Simulation summary

CuAu-I Ga0.5Al0.5As, 3 GPa
functional: PBEsol
dilatation ΔV/V: -3.798 %

GaTaO4 (gallium tantalate) (space group Cmmm, #65)
functional: LDA
hole conductivity effective mass (directional harmonic mean): 1.779 m0
Hill-averaged shear modulus G_H: 100.7 GPa
Hill Young's modulus E_H: 262.7 GPa
ν (Hill average): 0.304
longitudinal wave speed c_L in a polycrystal: 6.616 km/s

Nb2TaVC4 (space group R-3m, #166)
functional: HSE06
formation energy from the elements: -0.64 eV atom⁻¹

CsLi2As (space group R-3m, #166)
functional: PBEsol
bulk modulus B: 20 GPa

CaLa3Pd2Zn4 (space group C2)
functional: PBEsol
volume per atom: 21.9 Å3/atom

CsHSe (space group Pm, #6)
functional: HSE06+BSE
ground-state direct-exciton binding energy: 0.661 eV
lowest optically allowed excitonic transition energy: 2.877 eV
RI at 589 nm (incl. excitons): 2.105

Ag3CuAl4 (space group P4/mmm, #123)
functional: LDA (VWN)
electronic density of states near the Fermi level (within about 0.2 eV): 0.362 states/eV per atom

ordered Ba2SeBr0.5Cl1.5 (space group Cm, #8), cell parameters taken from Sr4Se2BrCl3
functional: HISS
theoretical E_g: 4.16 eV

VSeBr (space group P21/m, #11)
functional: PBEsol+DMFT
largest long-lived d-shell local moment in the paramagnetic state: 1.949 μB
largest instantaneous d-shell magnetic moment: 2.427 μB

MgTl2S4 (space group R-3m, #166), cell parameters taken from MgTl2Se4
functional: BEEF-vdW
theoretical E_g: 0.27 eV

GaNbO4 (space group F-43m)
functional: MACE-MPA-0 (machine-learned potential)
volume per atom: 26.0 Å3/atom
expt.: GaNbO4 (C2): volume 12.59 Å³/atom (diffraction)

Rb2K2CdSb2 (space group R-3m, #166)
functional: PET-OMat-S (machine-learned potential)
Hill-averaged shear modulus G_H: 6.31 GPa
Hill Young's modulus E_H: 15.83 GPa
elastic constant C11: 20.68 GPa
elastic constant C12: 6.66 GPa
elastic constant C13: 4.05 GPa
elastic constant C33: 26.16 GPa

BaOsAsO6 (space group P312, #149)
functional: HSE06
remark: not the ground state
formation energy from the elements: -1.66 eV atom⁻¹

ordered CdS0.4Te0.6 (space group Imm2, #44)
functional: PBEsol+D3
volume per atom: 29.3 Å3/atom

TiPtCu (space group P4/nmm, #129)
functional: WC
electronic density of states near the Fermi level (within about 0.2 eV): 0.418 states/eV per atom

ordered Al0.6Ga0.4P0.2As0.8 (space group Imm2, #44)
functional: HSE12
lowest Γ-point phonon frequency excluding acoustic modes (imaginary reported as negative): 72.13 cm-1

cubic calcium hexafluorozirconate, +2.4% biaxial strain parallel to (001), zero out-of-plane strain
functional: GLLB-SC
theoretical minimum direct band gap: 11.55 eV

Hg3SSe2 (space group C2/c, #15)
functional: PBEsol
electron effective mass: 0.25 m0

MgPbCdCuTe4 (space group P2/m)
functional: r²SCAN
electronic density of states near the Fermi level (within about 0.2 eV): 0.457 states/eV per atom

KNaCdS2 (space group I-4m2, #119)
functional: LDA
remark: doubtful
⟨ε_∞⟩: 4.874
long-wavelength index of refraction (isotropic average): 2.208

PbB2SeS3 (space group C2, #5)
functional: PBEsol
volume per atom: 19.4 Å3/atom

Na2LuScSeS3 (space group Pm, #6)
functional: r²SCAN
hole conductivity effective mass (directional harmonic mean): 0.526 m0

GaAg3 (space group P-6m2), on the lattice of AuAg3
functional: MS-PBEl
electronic density of states near the Fermi level (within about 0.2 eV): 0.225 states/eV per atom

CoAlGe (space group P4/nmm, #129), +1% biaxial strain parallel to (110)
functional: r²SCAN
volume per atom: 14.3 Å3/atom